Crystal  Symmetry  System  Method  Average volume per atom [A^3/atom]  measured
Mg2Pb2SnS5  R3m  -2.4% [0001] uniaxial strain  vdW-DF-C09  22.4  -
SiSn  Fmmm  +0.8% biaxial strain in the (010) plane  r2SCAN meta-GGA  28.8  -
Sb2Se  P4/nmm  -  DFT-LDA  25.2  -
Y2Sc2AlN5  Immm  -  PET-OMAD-S (machine-learned potential)  12.0  -
Cu2IrAg  Pmmm  -  MACE-MPA-0 (machine-learned potential)  14.2  -
Li3YAs2  C2/m  -  GGA-PBEsol  17.0  -
beta-Y2Si2O7  C2/m  -  r2SCAN meta-GGA  13.0  volume 12.91 Å³/atom (100 K, diffraction)
Ta3NbRu6  Amm2  -  GGA-PBEsol  15.3  -
BCl3  P63/m  at p = 1 GPa  PBEsol+D3  21.8  BCl3 (P63/m) at ambient pressure: volume 26.21 Å³/atom (diffraction)
Ag2LiAsSe4  I-4  -  HSE06 hybrid DFT  25.4  -
VMo  Cmmm  -  PET-OMAD-S (machine-learned potential)  14.1  -
HfSe2  Pnma  -  GGA-PBEsol  19.9  -